Calculated properties

| crystal | symmetry | functional | bulk modulus [GPa] | observed |
|---|---|---|---|---|
| red bronze KMo3O9 | C2/m | DFT-r2SCAN | 45 | - |
| RuIn2 | Fm-3m | DFT-r2SCAN | 110 | - |
| anatase TiO2 | - | r²SCAN+U+rVV10 | 200 | bulk modulus = 179 GPa (anatase, single crystal, 298 K, high-pressure single-crystal X-ray diffraction) |
| W2Mn3Si | P63/mmc | DFT-r2SCAN | 253 | - |
| orthorhombic perovskite CaTiO3 | - | r²SCAN+U+rVV10 | 194 | bulk modulus = 167.1 GPa (polycrystal, pulse-echo ultrasonics) |
| ordered Mg0.2Zn0.8Te | P3m1 | r²SCAN+rVV10 | 49 | - |
| SrPt3ZnB | P6/mmm | DFT-r2SCAN | 151 | - |
| InS2 | C2/m | r²SCAN+rVV10 | 38 | - |
| Th2Au | I4/mcm | r²SCAN+rVV10 | 88 | - |
| NaCl-type HgPo | - | DFT-r2SCAN | 49 | - |
| pseudocubic Si3P4 | P-43m | r²SCAN+rVV10 | 80 | - |
| Ni5Al6 | Immm | DFT-r2SCAN | 158 | - |
| CaTi2O4 | Cmcm | DFT-PBEsol | 198 | - |
| Sr2PdAl3 | Cm | DFT-r2SCAN | 47 | - |
| Y3Cu2Al7 | R-3m | DFT-r2SCAN | 95 | - |
| Y3NTe3 | P21/c | DFT-r2SCAN | 53 | - |
| TeSe | P1 | DFT-r2SCAN | 15 | - |
| YPd5Te | P4/mmm | DFT-r2SCAN | 128 | - |
| Zn2InGaO5 | R3m | DFT-r2SCAN | 172 | - |
| ordered Mg0.8Zn0.2Se | P21 | DFT-r2SCAN | 52 | - |
| GdZnGe | P63/mmc | r²SCAN+rVV10 | 86 | - |
| Tb2SBr2 | R-3m | r²SCAN+D4 | 30 | - |
| Sc4BiSe2 | Cmcm | DFT-r2SCAN | 78 | - |
| Nb2S | C2/m | DFT-r2SCAN | 139 | - |
| LiCu4Zn8 | I4/mmm | r²SCAN+rVV10 | 106 | - |
| AgZn3InS5 | C2221 | r²SCAN+rVV10 | 74 | - |
| NaBa15Cu8O24 | C2 | r²SCAN+U | 85 | - |
| BaSc2S4 | Pnma | DFT-r2SCAN | 72 | - |
| MgO2 | Pa-3 | DFT-r2SCAN | 143 | - |
| ordered Mg0.8Cd0.2S | I-4m2 | DFT-r2SCAN | 60 | - |
| PdSe2O5 | C2/c | r²SCAN+rVV10 | 29 | - |
| Rh9Te16 | P2/m | r²SCAN+rVV10 | 67 | - |